CsCNS (space group Pnma), +1% biaxial strain in the (001) plane, other dimensions held / HSE06@PBE / computed min. direct gap 5.412 eV
Ag (space group Fm-3m) / RPBE / Poisson's ratio ν<sub>H</sub> in the Hill approximation 0.359 / polycrystalline P-wave velocity 3.537 km/s / polycrystalline transverse sound velocity 1.658 km/s / Debye temperature from elastic constants 210.1 K [experimental value: Poisson's ratio 0.37 (polycrystal, 295 K), longitudinal speed of sound 3.63 km/s (ultrasonic), transverse speed of sound 1.61 km/s (polycrystal, 295 K), Debye temperature 220 K (approximate, rounded value)]
TiMoN<sub>2</sub> (space group P-6m2) / r2SCAN meta-GGA / average volume per atom 11 Å³ per atom
CaVO<sub>3</sub> (space group Cmcm) / r2SCAN meta-GGA / density 2.748 g/cm3 / mean distance to the closest neighbouring atom 1.893 Å / unit cell dimension a 5.496 Å / b lattice parameter 11.45 Å / unit-cell parameter c 5.342 Å / average of the 5 shortest interatomic distances from the Ca site 2.301 Å [experimental value: CaVO3 (perovskite type, Pnma): density 4.291 g/cm³ (X-ray cell volume)]